Lu4Bi3P (space group Pm-3m) / revTPSS / bulk modulus: 67 GPa
Pd2MnPt3Ni2 (space group Cmmm) / PET-OMat-S (machine-learned potential) / bulk modulus: 160 GPa
As3Sb (space group #6) / LDA / bulk modulus: 56 GPa
HfNb3Si3Ge (space group Pm) / MACE-MPA-0 (machine-learned potential) / bulk modulus: 183 GPa
B3 aluminum antimonide / LDA / bulk modulus: 56 GPa; vs experiment: bulk modulus = 58.17 GPa
N3PY4 (space group #221) / optB88-vdW / bulk modulus: 129 GPa
CoAgCu2 (space group C2/m) / EAM (force field) / bulk modulus: 125 GPa
MoIr (space group R-3m) / MACE-MPA-0 (machine-learned potential) / bulk modulus: 300 GPa
NbSe2Te2Ti (space group #6) / MACE-MPA-0 (machine-learned potential) / bulk modulus: 19 GPa
rock-salt TiC (space group Fm-3m) / PBEsol / bulk modulus: 267 GPa; vs experiment: bulk modulus = 240 GPa
VNbN (space group P3m1) / MACE-MPA-0 (machine-learned potential) / bulk modulus: 234 GPa
NaCl-type tin selenide / r2SCAN / bulk modulus: 54 GPa; vs experiment: SnSe (GeS-type orthorhombic (Phase I), Pnma): bulk modulus = 39.8 GPa (powder, 300 K, EOS fit to synchrotron XRD P-V data)
ClCsIK (space group #160) / PBE / bulk modulus: 11 GPa
Sn3Ge3Si2 (space group P3m1) / PBEsol / bulk modulus: 59 GPa
cubic O3SrTa / PBE / bulk modulus: 184 GPa
BiNaNb2O6 (space group #225) / SevenNet-l3i5 (machine-learned potential) / bulk modulus: 167 GPa
Ge4Sb2BrI (space group Cm) / PET-MAD-S 1.6 (machine-learned potential) / bulk modulus: 32 GPa
zincblende gallium arsenide (space group #216) / LDA / bulk modulus: 73 GPa; vs experiment: bulk modulus = 74.66 GPa (298 K, isothermal)
AlB2N2P (space group #8) / PBE+D3(BJ) / bulk modulus: 81 GPa
bcc Fe (space group Im-3m) / PBEsol / bulk modulus: 224 GPa; vs experiment: bulk modulus = 173 GPa (single crystal, from single-crystal elastic constants)
Cd2MgSSe2 (space group #119) / r2SCAN / bulk modulus: 54 GPa
PaN (space group P63/mmc) / r2SCAN / bulk modulus: 198 GPa
CaSrNF (space group R3m) / SevenNet-0 (machine-learned potential) / bulk modulus: 59 GPa
CoOTeZn (space group #156) / CHGNet 0.3.0 (machine-learned potential) / bulk modulus: 41 GPa